Compound, Space group, System, expt., Method, Mean atomic volume [Å^3/atom]
B2 PdAl, Pm-3m, -, -, LDA, 13.8
NbSi5C6, P3m1, -, -, LDA, 10.8
Rb2NaP, P6_3/mmc, +1.5% biaxial strain in the (0001) plane, -, PET-OMAD-S (machine-learned potential), 33.5
In4Al3P4Bi3, R3m, -, -, PBEsol, 27.9
SrAu2AgZn2, C2/m, -, -, HSE06, 21.1
Pb3Bi2Se6, R-3m, -, -, rVV10, 30.2
FrRbCu2Te2, C2/m, -, -, HSE06, 33.4
Ba2Zn2Sb2O, P6_3/mmc, -, -, r²SCAN, 26.5
AgAlSe2, P3m1, -, AgAlSe2 (I-42d): volume = 23.83 Å³/atom (diffraction), PBEsol, 20.9
Sn4SiGe3, Cm, -0.5% uniaxial strain along [001], -, GFN1-xTB (tight binding), 28.1
KLi2F3, Immm, -, -, PBEsol, 11.5
InGa3P2As2, P3m1, at 4 GPa, -, PET-OMAD-S (machine-learned potential), 21.5